{"compound": "Eu2Co12Ni3Cd2", "space_group": "R-3m", "method": "PBE+U", "net magnetic moment [μB/atom]": 0.3}
{"compound": "Pb3SnRu2O9", "space_group": "P4/mmm", "system": "+1.5% biaxial strain in the (110) plane, other dimensions held", "method": "DFT-PBE", "net magnetic moment [μB/atom]": 0.3}
{"compound": "rhombohedral YFe3", "space_group": "R-3m", "method": "DFT-r2SCAN", "net magnetic moment [μB/atom]": 1.5, "experimental value": "saturation moment per atom = 1.25 μB"}
{"compound": "tetragonal PtFe", "space_group": "P4/mmm", "method": "BLYP", "net magnetic moment [μB/atom]": 1.5, "experimental value": "Fe0.5Pt0.5 (alloy, Fm-3m): saturation moment per atom = 1.48 μB (4.2 K, magnetization)"}
{"compound": "cubic CoRu2", "space_group": "Fm-3m", "method": "optB88-vdW", "net magnetic moment [μB/atom]": 0.5}
{"compound": "monoclinic Co5Pd3", "space_group": "C2/m", "system": "under uniaxial strain of -4.5% in the [010] direction", "method": "WC", "net magnetic moment [μB/atom]": 1.2}
{"compound": "cubic CoTi", "space_group": "Pm-3m", "method": "DFT-PBE", "remark": "doubtful", "net magnetic moment [μB/atom]": 0.4}
{"compound": "NbFe6Ge6", "space_group": "P6/mmm", "method": "DFT-PBE", "net magnetic moment [μB/atom]": 0.7}
{"compound": "monoclinic Sb4FeAl7O18", "space_group": "P2", "method": "PBE+U", "net magnetic moment [μB/atom]": 0.2}
{"compound": "A15 V3Ga", "method": "SCAN", "net magnetic moment [μB/atom]": 0.4}
{"compound": "Mn3Co6Ga2Sb", "space_group": "P-3m1", "method": "DFT-PBEsol", "net magnetic moment [μB/atom]": 1.2}
{"compound": "orthorhombic CoNiSn2", "space_group": "Pmm2", "method": "DFT (LDA)", "net magnetic moment [μB/atom]": 0.1}
{"compound": "trigonal Ru3Ir2Co", "space_group": "P-3m1", "system": "under uniaxial strain of +1.5% in the [0001] direction", "method": "DFT-PBEsol", "net magnetic moment [μB/atom]": 0.2}
{"compound": "orthorhombic MnCoPd3Ni3", "space_group": "Pmm2", "method": "DFT-PBE", "net magnetic moment [μB/atom]": 1.1}
{"compound": "rhombohedral Mn3PO4F3", "space_group": "R3", "method": "PBE+U", "net magnetic moment [μB/atom]": 0.0}
{"compound": "hexagonal TaNbCo4", "space_group": "P-6m2", "method": "DFT-PBE", "remark": "doubtful", "net magnetic moment [μB/atom]": 0.0}